First-principles data

With DFT (r2SCAN), we obtain for rhombohedral Ir4SiTe7 (space group R3) an E_f of -0.3 eV per atom.
Calculations on trigonal Zr3Ti3Mo4Te3Se7S10(0001) surface (space group P3) with r2SCAN+rVV10 yield a surface formation energy of 0.1 J/m².
Calculations on tetragonal BeGeP2 (space group I-42d) with hybrid DFT (HSE06) yield a calculated band gap of 1.6 eV.
With r2SCAN+rVV10, we obtain for orthorhombic NaLiSr4BiAsTe2 (space group Pmmn) an E_f of -1.4 eV per atom.
Calculations on orthorhombic Ni2ZrSb (space group Pnma) with DFT (r2SCAN) yield an E_f of -0.4 eV per atom.
With DFT (r2SCAN), we obtain for rhombohedral Ba4PbO6 (space group R-3c) a bulk modulus B of 80 GPa.
With DFT (r2SCAN), we obtain for rhombohedral actinium oxyfluoride (AcOF) (space group R-3m) an E_f of -4.1 eV per atom.
With DFT (r2SCAN), we obtain for SrAu2O4 (space group I41/a) an atomic volume of 14 Å3/atom. In the lab, it shows a volume of 13.88 Å³/atom (diffraction).
With DFT (r2SCAN), we obtain for hexagonal Re5Tc2CN2 (space group P-6m2) a magnetic moment per atom of 0.0 Bohr magnetons per atom.
With hybrid DFT (HSE06), we obtain for orthorhombic InAl2AsP2 (space group Cmc2_1) a calculated smallest direct band-gap energy Eg,dir of 2.42 eV.
Calculations on the (12-1) face of monoclinic copper chromate (CuCrO4) (space group P2_1/m) with r2SCAN+U+rVV10 yield a surface formation energy of 0.6 J/m².
With hybrid DFT (HSE06), we obtain for α-quartz GeO2 (space group P3121) a calculated band gap of 5.5 eV. When it is measured, the band gap is 6.6 eV (hexagonal, quartz type).
With r2SCAN+D4, we obtain for monoclinic Ti2NbCl3 (space group C2/m) a volumetric mass density of 4.16 g/cm³, a formation energy with respect to competing phases of 152 meV atom⁻¹ and an electronic density of states at the Fermi level N(EF) of 0.21 per eV per atom.
With r2SCAN+rVV10, we obtain for monoclinic ordered Cd0.25Zn0.75O (space group P2_1) an atomic volume of 13 Å3/atom.
With r2SCAN+rVV10, we obtain for tetragonal CaAu3Ga4(101) surface (space group P4/mmm) a work function Φ of 3.7 eV.
Calculations on monoclinic copper metasilicate (CuSiO3) (space group C2/m) with r2SCAN+U+rVV10 yield a magnetic moment per atom of 0.1 Bohr magnetons per atom.
With DFT (r2SCAN), we obtain for Hf2Co3Al (space group R-3m) an E_f of -0.4 eV per atom.
Calculations on tetragonal ZnSn2Sb (space group I-42d) with r2SCAN+rVV10 yield a bulk modulus B of 43 GPa.
With DFT (r2SCAN), we obtain for orthorhombic AlZr3Si2S3 (space group Pmmn) a volumetric mass density of 4.79 g/cm³, a formation energy with respect to competing phases of 27 meV atom⁻¹, an energy of cohesion of 5.62 eV per atom and an electronic density of states at the Fermi level N(EF) of 0.19 per eV per atom.
Calculations on cubic CaAgAsS3 (space group P2_13) with DFT (r2SCAN) yield a volumetric mass density of 3.43 g/cm³, a formation energy with respect to competing phases of 8 meV atom⁻¹ and an energy of cohesion of 3.71 eV per atom.
Calculations on hexagonal CsV9Sn7Sb4 (space group P6/mmm) with r2SCAN+rVV10 yield a highest magnetic moment on any atom of 1.59 μB, a saturation magnetization of 0.02 T, an absolute spin polarisation at the Fermi level of 2 % and a magnetic energy difference ΔE = E_other − EFM (lowest-energy other order) of -32.7 meV per magnetic atom.
Calculations on trigonal Co3Ni2BeGe3(01-12) surface (space group P3m1) with DFT (r2SCAN) yield a surface formation energy of 1.1 J/m².
Calculations on tetragonal CoNi12Ga2Sb (space group I4/mmm) with DFT (r2SCAN) yield a highest magnetic moment on any atom of 2.26 μB, a saturation magnetization of 0.43 T, an absolute spin polarisation at the Fermi level of 63 % and a magnetic energy difference ΔE = E_other − EFM (lowest-energy other order) of 112 meV per magnetic atom.
With DFT (r2SCAN), we obtain for a neutral missing O atom (VO) in triclinic Gd3AuO6 (space group P-1) (μ_O at the O-rich limit) an E_form of 2.5 eV.